| crystal | symmetry | case | functional | cell volume per atom [Å³ per atom] | experimental value |
|---|---|---|---|---|---|
| KFe10GaGe2As2 | Pm | - | r2SCAN | 15.2 | - |
| CdSc2Ga4TiO12 | P-1 | - | r2SCAN | 11.8 | - |
| CsMg4Al8P3Te12 | I-4 | - | r2SCAN | 30.7 | - |
| CuScTi10O22 | C2/m | - | r²SCAN+U | 11.5 | - |
| rhombohedral Pt1 Ru3 | R-3m | without spin polarization | r2SCAN | 14.0 | - |
| CrNiB3 | Cmcm | - | r2SCAN | 7.8 | - |
| orthorhombic Ge3 S2 Se1 | Pnma | - | r²SCAN+rVV10 | 22.1 | - |
| triclinic Ca15 Cu31 O64 Sm1 Sr1 | P1 | - | r²SCAN+U | 11.1 | - |
| RhCu3Be4 | P4/mmm | - | r2SCAN | 9.9 | - |
| hexagonal Mo3 N6 Na2 Ti1 | P63/mcm | - | r2SCAN | 9.9 | - |
| tetragonal Al4 Cs2 Cu1 Si2 | I4/mmm | - | r²SCAN+rVV10 | 23.6 | - |
| orthorhombic F1 Ga7 H1 N7 O4 Zn4 | Pmn21 | - | HSE06+D3 | 11.1 | - |
| rhombohedral As3 Sn1 | R-3m | - | r2SCAN | 24.4 | - |
| Gd2B5 | P21/c | - | r2SCAN | 12.8 | volume = 12.79 Å³/atom (diffraction) |
| Ti4Ge2N3 | Cmce | - | r2SCAN | 11.9 | - |
| triclinic O49 Pb2 Si23 | P1 | - | r2SCAN | 15.1 | - |